## GaBiSnTe₄, two-dimensional crystal, using the SnBiSbTe₄ cell parameters
DFT-PBE results
average distance from each atom to its closest neighbor: 3.033 angstrom
vertical distance between the top and bottom atoms: 10.63 angstrom
average distance from the Ga site to its 6 nearest neighbors: 3.005 angstrom

## Si₃CGe₂ (P3m1)
DFT-PBE results
average DOS within approximately ±0.2 eV of the Fermi level: 0.126 states/eV per atom

## NbInS₄ (P6̄m2), +0.8% biaxial strain parallel to (0001)
PBE+D3(BJ) results
lattice parameter a: 3.428 angstrom
c lattice constant: 11.94 angstrom
ρ_calc: 4.594 g cm⁻³
average distance from each atom to its closest neighbor: 2.550 angstrom
d_min(Nb–first shell): 2.496 angstrom
largest Nb–ligand distance in the first coordination shell: 2.496 angstrom

## Ti₂AlAuO₆ (Pmm2)
DFT-PBE results
calculated band gap E_g: 1.39 eV

## L11 NiCu (R-3m)
AM05 results
total magnetic moment per atom: 0.08 μ_B/atom

## CdPd₂ (P6₃/mmc)
DFT-PBEsol results
cell volume per atom: 16.8 Å^3/atom

## GaHgSeTe (P6̄m2), using the InGaSeTe cell parameters
AM05 results
average DOS within approximately ±0.2 eV of the Fermi level: 0.494 states/eV per atom

## cubic strontium titanate (Pm3̄m)
DFT-PBEsol results
formation energy per atom: -3.27 eV per atom
expt.: formation enthalpy = -1671 kJ/mol (298 K, Kubaschewski's thermochemical tables)

## CuAu-ordered GaAlN2 (P-4m2), at 12 GPa
HSE06@PBE results
calculated band gap E_g: 4.66 eV

## Ni₂MnCo₂Fe₅ (P4/mmm)
DFT-PBE results
remark: doubtful: it includes the strain energy of another functional's geometry
formation energy per atom: 0.06 eV per atom

## IrMo₃O₈ (R3̄), -2.4% biaxial (0001) strain at constant perpendicular cell length
DFT-PBE results
remark: doubtful
E(ε) − E(0): 24.84 meV atom⁻¹

## B₄As₃Sb (Cm), -2% biaxial strain parallel to (001)
GLLB-SC results
calculated band gap E_g: 0.94 eV

## NiCoFe₂ (R3̄m)
MEAM (force field) results
isotropic shear modulus μ (Hill approximation): 70.18 GPa
E_VRH: 187.8 GPa
elastic modulus C11: 300.0 GPa
elastic modulus C12: 143.0 GPa
elastic modulus C13: 129.3 GPa
elastic modulus C33: 338.4 GPa

## LiCs₂SbI₆ (Fm3̄m), -0.75% biaxial strain parallel to (001)
DFT-r2SCAN results
remark: doubtful
direction-averaged hole mass m_h (harmonic mean): 0.937 m0

## VWSi₄ (Cmmm)
DFT-PBEsol results
calculated band gap E_g: 0.00 eV

## GaBNP (P6̄m2), ε = +2.4% along [112̄0], all other strain components zero
PBEsol+D3 results
E(ε) − E(0): 10.86 meV atom⁻¹
uniaxial stress (tension positive): 9.966 GPa

## MgCdZn2O4 (P3m1), -1.5% biaxial strain in the (0001) plane
DFT-PBEsol results
E(ε) − E(0): 3.327 meV atom⁻¹
mean in-plane normal stress in the tension-positive convention: -2.635 GPa

## ordered Y₅Ge₁.₅Si₁.₅ (P6̄2m)
DFT-PBEsol results
remark: doubtful: the average over energy may be far from the value at the Fermi level itself, and can even change the other way
average DOS within approximately ±0.4 eV of the Fermi level: 0.658 states/eV per atom

## ordered AlAs₀.₅Sb₀.₅ (C222), under uniaxial strain of -4.5% in the [100] direction
PET-OMat-S (machine-learned potential) results
E(ε) − E(0): 9.973 meV atom⁻¹
uniaxial stress (tension positive): -2.508 GPa

## A15 CoV₃
DFT-PBEsol results
calculated band gap E_g: 0.00 eV

## HfSi2 (P6/mmm)
DFT-r2SCAN results
average DOS within approximately ±0.2 eV of the Fermi level: 0.496 states/eV per atom
mean magnitude of the group velocity on the Fermi surface: 7.917 10⁵ m/s
relative energy vs. the Cmcm polymorph: 431.7 meV atom⁻¹

## Ni₄Pt₄CoFe₃ (Pmm2), ε = +2% along [100], all other strain components zero
DFT-PBE results
average distance from each atom to its closest neighbor: 2.588 angstrom
d_min(Fe–first shell): 2.515 angstrom
largest Fe–ligand distance in the first coordination shell: 2.745 angstrom

## Bi₂Mo₃Zr₃ (R32), -3% biaxial (0001) strain at constant perpendicular cell length
PET-MAD-S 1.6 (machine-learned potential) results
E(ε) − E(0): 41.72 meV atom⁻¹
mean in-plane normal stress in the tension-positive convention: -12.38 GPa

## α-cristobalite silica (P4₁2₁2), at a pressure of 8 GPa
DFT-PBEsol results
volumetric change: -26.07 %

## AuCu₂Zr (Fm3̄m)
DFT-PBE results
cell volume per atom: 15.7 Å^3/atom

## MoW₂TaS₈ (Pmm2), under uniaxial strain of -3% in the [100] direction
GFN1-xTB (tight binding) results
average DOS within approximately ±0.4 eV of the Fermi level: 0.360 states/eV per atom
E(ε) − E(0): 9.271 meV atom⁻¹
uniaxial stress (tension positive): -6.146 GPa

## HgZnS2 (Cm), +3% uniaxial strain along [010]
DFT-r2SCAN results
electron effective mass: 0.11 m0

## ordered AuAl₁.₂₅Ga₀.₇₅ (P4̄2m), P4̄2m configuration, 58% heteroatomic pairs
DFT-PBEsol results
remark: doubtful: it includes the strain energy of another functional's geometry
energy difference ΔE with respect to the P4̄3m ordered configuration: 3.116 meV atom⁻¹

## TiLaNO₂ (I2₁2₁2₁)
CHGNet 0.3.0 (machine-learned potential) results
cell volume per atom: 12.5 Å^3/atom

## ordered Ge₁.₅Si₁.₅N₄ (R3̄m), +1.5% biaxial strain parallel to (0001)
PBE+D3(BJ) results
direction-averaged hole mass m_h (harmonic mean): 0.859 m0
E(ε) − E(0): 8.232 meV atom⁻¹
mean in-plane normal stress in the tension-positive convention: 9.491 GPa

## CdSnO₂, two-dimensional crystal
DFT (LDA) results
remark: doubtful
electron affinity: 3.22 eV

## lead titanate (PbTiO₃) (Amm2)
DFT-PBE results
cell volume per atom: 13.0 Å^3/atom
expt.: PbTiO3 (P4mm): volume = 12.62 Å³/atom (298 K, diffraction)